Computed values

When C3 Si2 Ti1 (space group P3m1, no. 156) is calculated with DFT-PBE (remark: doubtful: it includes the strain energy of another functional's geometry), the formation energy per atom is -0.1 eV atom⁻¹.
When InGa2N2Sb (space group P3m1) is calculated with DFT-PBE, the formation energy per atom is -0.2 eV atom⁻¹.
We ran PBE+D3(BJ) on TiSn2S3Se3 (space group P3m1) and found that its formation energy per atom is -0.7 eV atom⁻¹.
We ran RPBE on Mg1 O7 Zn6 (space group Cm, no. 8) (under biaxial strain of +1.5% in the (001) plane, other dimensions fixed) and found that its directionally averaged hole effective mass (harmonic mean) is 0.580 mₑ.
When MgZn3Sn2Si2N8 (space group C2) (+1.2% uniaxial strain along [100]) is calculated with DFT-PBE, the atomic volume is 12 Å³ per atom.
Experiment gives Mn2V2O7 (alpha, triclinic, P-1) an ordered moment of 5.19 μB (single crystal, for Mn, 4 K, single-crystal neutron diffraction refinement). When thortveitite-type Mn2V2O7 is calculated with DFT-PBE, the maximum local spin moment is 4.128 Bohr magnetons.
When Ga2AlP3 (space group C222) is calculated with DFT-r2SCAN (remark: doubtful: it includes the strain energy of another functional's geometry), the formation energy per atom is -0.6 eV atom⁻¹.
As measured, SiO2 (P42/mnm) has an optical gap of 8.75 eV (single crystal, 290 K, optical absorption threshold). When quartz (SiO2) (space group P3221, no. 154) is calculated with HSE06@PBE, the calculated smallest valence-to-conduction band gap at the same k-point is 8.092 eV.
We ran PET-OMAD-S (machine-learned potential) on ordered ZnSe0.5Te0.5 (space group R-3m, no. 166) and found that its formation energy per atom is -0.3 eV atom⁻¹.
When Ni1 Pd1 Pt2 Si4 (space group Pm, no. 6) is calculated with DFT-PBEsol, the formation energy per atom is -0.7 eV atom⁻¹.
We ran PBE+D3(BJ) on Mo1 Nb1 S4 Se4 W2 (space group P-6m2, no. 187) and found that its D_calc is 7.361 g/cc, its mean nearest-neighbour distance is 2.485 angstrom, its a is 3.253 angstrom, its c lattice constant is 24.63 angstrom and its avg. NN distance at the Mo site (6 neighbors) is 2.423 angstrom.
We ran DFT-PBE on Ge2 Mn3 Ni1 Pd4 (space group R-3m, no. 166) and found that its a is 4.333 angstrom and its c lattice constant is 53.76 angstrom.
In experiments on InP (F-43m), the bulk modulus is 71.1 GPa (zincblende, single crystal, 300 K, from measured elastic constants, ultrasonic wave velocities). We ran DFT-r2SCAN on zincblende InP (space group F-43m, no. 216) and found that its bulk modulus B0 is 67 GPa.
When Sn6S (space group P-31c) is calculated with GFN1-xTB (tight binding), the atomic volume is 20 Å³ per atom.
When Co2 Fe3 Mn1 (space group P-3m1, no. 164) is calculated with DFT-PBE, the density of states N(E) averaged over approximately EF ± 0.2 eV is 0.952 states/eV per atom, the spin polarisation of the electronic states near the Fermi level is 28.18 % and the maximum local spin moment is 2.571 Bohr magnetons.
When NbO2 (space group C2/m) (-1.2% biaxial strain in the (100) plane) is calculated with r²SCAN+rVV10, the density of states N(E) averaged over approximately EF ± 0.4 eV is 0.261 states/eV per atom.
When Sn2GeSiSe8 (space group Cmm2) is calculated with DFT-PBEsol, the atomic volume is 25 Å³ per atom.
When F5 Fe4 O3 (space group Amm2, no. 38) (-0.75% [010] uniaxial strain) is calculated with DFT-PBE, the maximum local spin moment is 3.537 Bohr magnetons, the total energy per atom referenced to zero strain is 0.430 meV/atom and the uniaxial stress (+ tensile, − compressive) is -1.229 GPa.
When a 2D slab of Nb1 O2 Se2 Ta1 is calculated with DFT-PBE, the formation energy per atom is -1.5 eV atom⁻¹.
When A15 V3Ge is calculated with DFT-PBE, the density of states N(E) averaged over approximately EF ± 0.2 eV is 1.492 states/eV per atom.
When hcp Y (space group P63/mmc) is calculated with DFT-PBE, the density of states N(E) averaged over approximately EF ± 0.2 eV is 1.986 states/eV per atom, the Fermi-surface average of vF is 2.573 10⁵ m/s, the direction-averaged Drude plasma frequency is 3.941 eV, the free-carrier plasma energy in the ab plane is 3.290 eV, the intraband plasma energy for polarisation parallel to the c axis is 4.994 eV and the orientation-averaged ρλ product is 10.38 10⁻¹⁶ Ω m².
When tetragonal PbTiO3 (space group P4mm) is calculated with PBEsol0, the calculated smallest valence-to-conduction band gap at the same k-point is 4.199 eV.
We ran PBE+D3(BJ) on W2Mo2S7Se (space group Cm) (remark: doubtful) and found that its conduction-band effective mass is 0.56 mₑ.
When Nb2 Pd3 Te8 (space group Pbam, no. 55) is calculated with PBE0@PBE (remark: doubtful: the step to a band edge, which was taken from another method's bands, may not hold here), the calculated bandgap is 1.2 eV.